First-principles data

At the HSE06 level, the (11-20) surface of In<sub>2</sub>PAs (R3m) (d<sub>slab</sub> = 6.4 Å) shows a computed smallest direct gap of 1.498 eV.

According to HSE06@PBE, KNaTe (Pnma) has a computed largest spacing between adjacent energy levels near the Fermi level of 2.698 eV and a computed energy separation between the highest filled and lowest empty states of 2.698 eV.

At the PBE0@PBE level, the (010) surface of NaNO<sub>2</sub> (Imm2) (d<sub>slab</sub> = 13.6 Å) shows a computed smallest direct gap of 4.706 eV. In experiments on bulk NaNO2 (Imm2), the optical gap is 3.22 eV (77 K, optical absorption onset).

At the PBEsol level, ZrAs<sub>2</sub>S<sub>6</sub> (P4<sub>2</sub>/m) (remark: doubtful: it includes the strain energy of another functional's geometry) shows a formation energy per atom of -0.53 eV per atom.

According to PET-OMat-S (machine-learned potential), CrIrCoPb (F-43m) has an isotropic aggregate V<sub>P</sub> of 3.967 km s⁻¹, an isotropic aggregate V<sub>S</sub> of 1.894 km s⁻¹ and a Debye characteristic temperature from elastic data of 253.4 K.

According to ADP (force field), the (0001) surface of α-Zr (d<sub>slab</sub> = 12.9 Å) has a surface energy of 0.90 J/m2. In experiments on Zr (α (hcp), P63/mmc), the mean surface energy is 1.9 J/m².

According to GFN1-xTB (tight binding), B substituting for C in Si2CGe (P-4m2) (1 in 8) has a DOS near E<sub>F</sub> (about ±0.4 eV) of 0.205 states/eV per atom.

According to r2SCAN+rVV10, Ge<sub>2</sub>Sb<sub>2</sub>S<sub>5</sub> (P-3m1) has a conduction-band effective mass of 0.24 m₀.

According to optB86b-vdW, WMoSe2S2 (P3m1) has a computed largest spacing between adjacent energy levels near the Fermi level of 0.549 eV and a computed energy separation between the highest filled and lowest empty states of 0.549 eV. Experiment gives WMoSe2S2 (alloy, P63/mmc) an optical gap of 1.74 eV (nanostructure, UV-Vis absorbance).

According to HSEsol, the (110) surface of HfTiO<sub>4</sub> (I4<sub>1</sub>md) (d<sub>slab</sub> = 9.4 Å) has a computed smallest direct gap of 4.569 eV.

According to WC, the (0001) surface of alpha-quartz GeO2 (P3121) (9.4 Å film) has an ionization potential (IP) of 8.07 eV.

At the LDA level, the (11-20) surface of MgZnO<sub>2</sub> (R-3m) (d<sub>slab</sub> = 7.6 Å) shows an E<sub>vac</sub> − E<sub>CBM</sub> of 4.36 eV.

According to LDA, zinc-blende SnGe has a Voigt-Reuss-Hill Poisson ratio ν<sub>VRH</sub> of 0.229, an isotropic aggregate V<sub>P</sub> of 4.240 km s⁻¹, an isotropic aggregate V<sub>S</sub> of 2.514 km s⁻¹ and a Debye characteristic temperature from elastic data of 275.4 K.

According to rVV10, Mo<sub>4</sub>S<sub>4</sub>SeTe<sub>3</sub> (P3m1) (remark: doubtful: it includes the strain energy of another functional's geometry) has a formation energy per atom of -0.52 eV per atom.

At the PBE+D3(BJ) level, TaNbBr5Cl3 (P1) shows a computed band gap of 0.85 eV.

According to HSE06, the (100) surface of TaAs<sub>2</sub> (C2/m) (d<sub>slab</sub> = 8.1 Å) has a computed band gap of 0.00 eV.

At the PBEsol level, Al substituting for Si (site 1 of 4) in HfSiC2 (Cm) (1 in 12) shows a substitution energy E<sub>sub</sub> of 0.70 eV.

According to PBEsol, the (0001) surface of Ag (R-3m) (d<sub>slab</sub> = 4.7 Å) has a surface energy of 1.00 J/m2. Experimentally, Ag (Fm-3m) has a mean surface energy of 1.12 J/m² (at the melting point).

At the PBEsol level, Na2Li (Cmcm) shows a theoretical density of 0.949 g/cm3, a mean distance to the closest neighbouring atom of 3.354 Å, a unit cell dimension a of 10.79 Å, a b of 6.031 Å, a unit-cell edge length c of 5.695 Å and an average distance from Na to its 12 nearest neighbors of 3.538 Å.

At the PBEsol level, a sheet of TaVO5 (P21/m) (2 layers) shows an ionization potential (IP) of 8.57 eV.

According to PBEsol, the (100) surface of In<sub>3</sub>PAsSb (Imm2) (d<sub>slab</sub> = 10.9 Å) has an ionization potential (IP) of 4.66 eV.

At the PBE level, stage-1 LiC<sub>6</sub> (-3% biaxial strain in the (0001) plane) (remark: doubtful) shows a DOS near E<sub>F</sub> (about ±0.4 eV) of 0.167 states/eV per atom.

At the PBEsol level, the (110) surface of L21 ScCu<sub>2</sub>In (d<sub>slab</sub> = 4.5 Å) shows a mean distance to the closest neighbouring atom of 2.660 Å, an extent of the slab's atomic coordinates along the surface normal of 2.357 Å and a shortest interatomic contact of 2.646 Å.

According to PBE, the (11-20) surface of Cd3S2Se (P3m1) (8.5 Å film) has a computed band gap of 1.55 eV.

According to PBEsol, the neutral arsenic self-interstitial in luzonite-type InGa<sub>3</sub>As<sub>4</sub> (supercell of 32 atoms) (remark: doubtful: the moment doesn't fit the electron count, so bands are partly filled on this k-mesh) has a total magnetic moment per cell of 0.852 μB and a largest atomic spin magnetic moment of 0.106 μB.

According to LDA, a sheet of WMo2S4Se2 (Cm) (1 layer) has an ionization potential (IP) of 5.88 eV.

According to rigid-ion Morse (force field), Ba<sub>2</sub>SrZr<sub>3</sub>O<sub>9</sub> (P-3m1) has an isotropic aggregate V<sub>S</sub> of 4.172 km s⁻¹ and a Debye characteristic temperature from elastic data of 564.4 K.

At the PBEsol level, Fe substituting for Ti in rhombohedral BaTiO3 (R3m) (under -3% of biaxial strain in the (0001) plane, 1 in 7) shows a total magnetic moment per cell of 2 μB and a largest atomic spin magnetic moment of 1.609 μB.

According to PBE, Ga8SbAs7 (P-4m2) (far pair) has a computed energy separation between the highest filled and lowest empty states of 0.000 eV.

According to PBEsol, the (11-20) surface of Li<sub>2</sub>TaNbO<sub>6</sub> (R-3) (d<sub>slab</sub> = 5.2 Å) has an E<sub>vac</sub> − E<sub>CBM</sub> of 3.55 eV.

At the CHGNet 0.3.0 (machine-learned potential) level, CsK2ScV2O8 (P-3m1) shows a G<sub>Hill</sub> of 22.78 GPa, a Hill Young's modulus E<sub>H</sub> of 58.33 GPa, a C11 of 94.35 GPa, a C12 of 40.51 GPa, a C13 of 25.20 GPa and a C33 of 52.02 GPa.

According to PET-OMat-S (machine-learned potential), Ga3Al2Sb5 (R3m) has a formation energy per atom of -0.14 eV per atom.